Simulation summary

formula & symmetry & system & theory & remark & result & experiment \\
\hline
ordered GeHf$_{0.5}$Ti$_{0.5}$O$_3$ & Fm$\bar{3}$m, no. 225 & - & DFT (PBE) & doubtful: it includes the strain energy of another functional's geometry & ΔH$_f$ -2.14 eV/atom & - \\
α-quartz SiO$_2$ & - & - & DFT-LDA & doubtful: it includes the strain energy of another functional's geometry & energy relative to the P1 phase -54.71 meV atom⁻¹ & - \\
C & R$\bar{3}$, no. 148 & - & GW (G0W0@PBE) & - & calculated band gap 4.70 eV & C (diamond, Fd-3m): band gap 5.47 eV (300 K) \\
SnHf$_3$O$_8$ & P4/mmm, no. 123 & - & DFT (PBE) & - & ΔH$_f$ -2.86 eV/atom & - \\
wurtzite BN & - & uniaxial [11$\bar{2}$0] strain of +2% & DFT-LDA & - & calculated band gap 4.94 eV & unstrained BN (hexagonal, P63/mmc): band gap 5.9 eV (direct) \\
ordered Sc$_{0.75}$Al$_{0.25}$N & Pm$\bar{3}$m, no. 221 & - & DFT-LDA & - & cell volume per atom 10.3 A^3/atom & - \\
SnSb$_2$Se$_2$Te$_2$ & R$\bar{3}$m, no. 166 & - & SCAN & doubtful: it includes the strain energy of another functional's geometry & ΔH$_f$ -0.10 eV/atom & - \\
MnFePtCo & P4mm & - & MACE-MPA-0 (machine-learned potential) & - & G$_{VRH}$ 63.92 GPa; modulus of elasticity (Hill average) 171.8 GPa; elastic stiffness coefficient c$_{11}$ 265.8 GPa; elastic stiffness coefficient c$_{12}$ 94.84 GPa; elastic stiffness coefficient c$_{13}$ 182.2 GPa; elastic stiffness coefficient c$_{33}$ 224.3 GPa & - \\
FeAuOTe & Cmme, no. 67 & (001) in-plane biaxial strain of -1.5% & DFT (PBE) & - & lattice parameter a 5.498 Å; length of lattice vector b 5.584 Å; cell parameter along the c axis 9.851 Å; theoretical density 8.705 g cm⁻³; ⟨d$_{NN}$⟩ 2.411 Å; minimum first-shell distance around Te 2.890 Å & - \\
rutile (TiO$_2$) & - & (001) in-plane biaxial strain of +1.5% & DFT (PBE) & - & lattice parameter a 4.716 Å; cell parameter along the c axis 2.942 Å; theoretical density 4.053 g cm⁻³; ⟨d$_{NN}$⟩ 1.959 Å; minimum first-shell distance around O 1.959 Å; maximum distance from O to its first-shell neighbors 2.041 Å & unstrained TiO2 (rutile, P42/mnm): a = 4.594 Å, density 4.23 g/cm³ \\
Al$_2$InP$_2$As & P3m1, no. 156 & - & r2SCAN meta-GGA & - & cell volume per atom 23.0 A^3/atom & - \\
InBAlN$_3$ & P2$_1$, no. 4 & - & HSE06@PBE & - & calculated band gap 3.58 eV & - \\
PbSiP$_2$ & R3m, no. 160 & - & DFT-LDA & - & ΔH$_f$ 0.05 eV/atom & - \\
MoTe$_2$ & - & sheet, under an in-plane biaxial strain of -0.5% & MACE-MPA-0 (machine-learned potential) & - & E$_{strained}$ − E$_{unstrained}$ 0.719 meV atom⁻¹; mean in-plane 2D stress (positive = tensile) -0.635 N/m & - \\
TaLuO$_4$ & P2/c, no. 13 & (001) in-plane biaxial strain of +3%, no out-of-plane cell relaxation & DFT (PBE) & doubtful & E$_{strained}$ − E$_{unstrained}$ 22.55 meV atom⁻¹ & - \\
cadmium(II) sulfate & No. 63 & - & DFT-LDA & - & calculated band gap 3.29 eV & - \\
ZnPtCa$_2$ & Amm2, no. 38 & uniaxial [010] strain of +0.8% & DFT (PBE) & - & average DOS within approximately ±0.2 eV of the Fermi level 0.565 states/eV per atom; avg. Fermi velocity v$_F$ 4.876 10⁵ m/s; E$_{strained}$ − E$_{unstrained}$ 0.061 meV atom⁻¹; uniaxial stress σ (positive in tension) 0.283 GPa & - \\
ordered Zr$_{0.5}$Ti$_{0.5}$Se$_2$ & - & sheet, under an in-plane biaxial strain of -1% & DFT (PBEsol) & - & workfunction 5.36 eV & - \\
Ir$_5$Pt$_3$Si$_8$ & Cm, no. 8 & - & DFT-LDA & - & average DOS within approximately ±0.4 eV of the Fermi level 0.183 states/eV per atom & - \\
ordered Zr$_{0.75}$Ti$_{0.25}$Se$_2$ & Amm2, no. 38 & - & r2SCAN meta-GGA & doubtful & effective mass of electrons 1.10 m_e & - \\
FeNi & P$\bar{6}$m2, no. 187 & uniaxial [1$\bar{1}$00] strain of -2.4% & DFT (PBEsol) & - & avg. Fermi velocity v$_F$ 3.337 10⁵ m/s; spin polarization around the Fermi energy -42.92 %; largest on-site spin moment 2.380 Bohr magnetons; E$_{strained}$ − E$_{unstrained}$ 4.256 meV atom⁻¹; uniaxial stress σ (positive in tension) -5.033 GPa & unstrained Fe0.5Ni0.5 (alloy, Fm-3m): ordered moment 2.6 μB (for Fe, neutron diffraction and magnetometry) \\
Al$_2$Ga$_2$B$_3$As$_7$ & I$\bar{4}$m2, no. 119 & at 2.5 GPa & DFT (PBEsol) & - & hole effective mass (harmonic mean over directions) 0.196 m_e & - \\
thorianite (ThO$_2$) & - & - & DFT-LDA & - & hole effective mass (harmonic mean over directions) 1.213 m_e & - \\
Al$_3$NiRu$_2$ & Pmmm, no. 47 & uniaxial [100] strain of +1.5% & DFT (PBE) & - & cell volume per atom 13.2 A^3/atom & - \\